At the revTPSS level, C15b Laves phase CaMgNi4 shows a volume of 13.7 Å³ per atom.

At the r2SCAN+rVV10 level, the (122) face of cadmium manganese telluride (Cd3MnTe4) (space group Pmm2) shows a surface energy of 0.41 J/m².

According to r²SCAN, Lu2(CN2)3 (space group R-3c) has a lattice thermal conductivity along a at 300 K by the Boltzmann equation in r2SCAN of 2.82 W/(m K), a lattice thermal conductivity along b at 300 K by the Boltzmann equation in r2SCAN of 2.82 W/(m K), a lattice thermal conductivity along c at 300 K by the Boltzmann equation in r2SCAN of 4.74 W/(m K), a free path beyond which half of the heat is carried at 300 K by the Boltzmann equation in r2SCAN of 19.1 nm, a mean lattice thermal conductivity with one isotope of each element at 300 K by the Boltzmann equation in r2SCAN of 3.46 W/(m K) and a share of the heat-carrying phonons' scattering that is by four-phonon collisions at 300 K by the Boltzmann equation in r2SCAN of 38.0 %.

At the HSE06 level, Gd4O4Se3 (space group Amm2) (remark: without scattering by spins) shows a lattice thermal conductivity along a at 300 K by the Boltzmann equation in HSE06 of 5.18 W/(m K), a lattice thermal conductivity along b at 300 K by the Boltzmann equation in HSE06 of 6.10 W/(m K), a lattice thermal conductivity along c at 300 K by the Boltzmann equation in HSE06 of 2.09 W/(m K), a mean lattice thermal conductivity with one isotope of each element at 300 K by the Boltzmann equation in HSE06 of 4.52 W/(m K) and a lattice thermal conductivity in its best direction at 300 K by the Boltzmann equation in HSE06 of 6.10 W/(m K).

According to HSE06, cryolite-type Na3ScF6 has a birefringence at 193 nm on HSE06's bands of 0.007 and a refractive index at 193 nm on HSE06's bands of 1.47.

At the r2SCAN+rVV10 level, ordered Cd0.5Zn0.5SiAs2 (space group I-4) shows a lattice thermal conductivity along a at 300 K by the Boltzmann equation in r2SCAN of 11.33 W/(m K), a lattice thermal conductivity along b at 300 K by the Boltzmann equation in r2SCAN of 11.33 W/(m K), a lattice thermal conductivity along c at 300 K by the Boltzmann equation in r2SCAN of 10.00 W/(m K), a free path beyond which half of the heat is carried at 300 K by the Boltzmann equation in r2SCAN of 238.8 nm, a mean lattice thermal conductivity with one isotope of each element at 300 K by the Boltzmann equation in r2SCAN of 11.16 W/(m K) and a share of the heat-carrying phonons' scattering that is by four-phonon collisions at 300 K by the Boltzmann equation in r2SCAN of 12.2 %.

At the Boltzmann equation in r2SCAN, with Tl's mass set to 132.9 level, Tl2Zr(BO3)2 (space group R-3m) (temperature: 300, mass of: Tl, mass: 132.9) shows a mean width of the phonons, as a share of their frequency, at 300 K by the Boltzmann equation in r2SCAN, with one element's mass changed of 15.3 %.

According to r2SCAN+rVV10, yttrium indium sulfide (YIn3S6) (space group P2_1/m) has a magnetic moment of 0.00 μB per atom.

At the r²SCAN level, the (100) surface of Hf2Zn (space group I4/mmm) shows a surface energy of 2.12 J/m².

At the r²SCAN level, orthorhombic CaZrO3 shows an electronic permittivity by r2SCAN of 4.26.

According to r²SCAN, the (0001) face of scandium aluminum oxide (ScAlO3) (space group R3c) (remark: may be polar) has a surface energy of 1.99 J/m².

According to r2SCAN+U+rVV10, sodium molybdenum oxide (Na3MoO4) (space group Pmn2_1) has a share of the heat-carrying phonons' scattering that is by four-phonon collisions at 300 K by the Boltzmann equation in r2SCAN+U of 18.0 % and a free path beyond which half of the heat is carried at 300 K by the Boltzmann equation in r2SCAN+U of 12.0 nm.

According to HSE06+D3, copper platinum sulfide (CuPt2S4) (space group P2/m) has a volume of 17.2 Å³ per atom.

At the r2SCAN+rVV10 level, ordered HgTe0.8Se0.2(11-26) surface (space group R3m) shows a surface energy of 0.32 J/m².

At the r2SCAN+D4 level, Y2SCl2(0001) surface (space group R-3m) shows a surface energy of 0.08 J/m².

According to phonons at Γ and the response to a field (r2SCAN+rVV10), AgPN2 (space group I-42d) (temperature: 900, bands: hse06, carriers: holes, doping: 19) has a static permittivity, as AMSET was given it of 11.0 and a polar phonon's effective energy of 79 meV.

According to r²SCAN, the (110) surface of La3YO6 (space group Ia-3) has a surface energy of 0.96 J/m².

At the r²SCAN level, SnP4O12 (space group Pbcn) shows a volume of 14.1 Å³ per atom.

At the r²SCAN level, barium rhodium germanide (BaRh2Ge2) (space group I4/mmm) shows a volume of 21.4 Å³ per atom.

At the Boltzmann equation in r2SCAN, with O's mass set to 71 level, GaGeO3 (space group P-31m) (temperature: 600, mass of: O, mass: 71.0) shows a share of the lattice thermal conductivity that is tunnelling between modes at 600 K by the Boltzmann equation in r2SCAN, with one element's mass changed of 6.00 %, a share of the heat-carrying phonons' scattering that is by four-phonon collisions at 600 K by the Boltzmann equation in r2SCAN, with one element's mass changed of 7.0 %, a free path beyond which half of the heat is carried at 600 K by the Boltzmann equation in r2SCAN, with one element's mass changed of 31.5 nm, a lattice thermal conductivity along a at 600 K by the Boltzmann equation in r2SCAN, with one element's mass changed of 8.82 W/(m K), a lattice thermal conductivity along b at 600 K by the Boltzmann equation in r2SCAN, with one element's mass changed of 8.82 W/(m K) and a lattice thermal conductivity along c at 600 K by the Boltzmann equation in r2SCAN, with one element's mass changed of 5.48 W/(m K).

According to r²SCAN, the (510) surface of CdAl4As4S (space group Cm) has a surface energy of 0.70 J/m².

At the HSE06 level, Bi3SbO7 (space group P-1) shows a computed least direct gap of 3.61 eV. As measured, it has a band gap of 2.71 eV (powder, UV-vis diffuse reflectance).

At the r2SCAN, of the electrons alone, at long wavelengths level, Na2AgP (space group Cmcm) shows a birefringence of 0.962 and a refractive index of 2.979.

At the r²SCAN level, palladium selenide (PdSe2) (space group C2/c) shows a lattice thermal conductivity in its best direction at 300 K by the Boltzmann equation in r2SCAN of 11.46 W/(m K).